DFT results

r²SCAN run on scheelite-type PbWO₄ (I4₁/a) finished: bulk elastic modulus = 76 GPa [lab value: bulk modulus 66 GPa (powder, equation of state fitted to measured pressure-volume data)]
r²SCAN run on B33 ZrNi finished: bulk elastic modulus = 147 GPa
r²SCAN run on MoN (Pnma) finished: bulk elastic modulus = 349 GPa [lab value: MoN (hexagonal delta, P63mc): bulk modulus 335 GPa (powder, synchrotron XRD in diamond-anvil cell)]
r²SCAN run on KPt3In4 (P4/mmm) finished: bulk elastic modulus = 87 GPa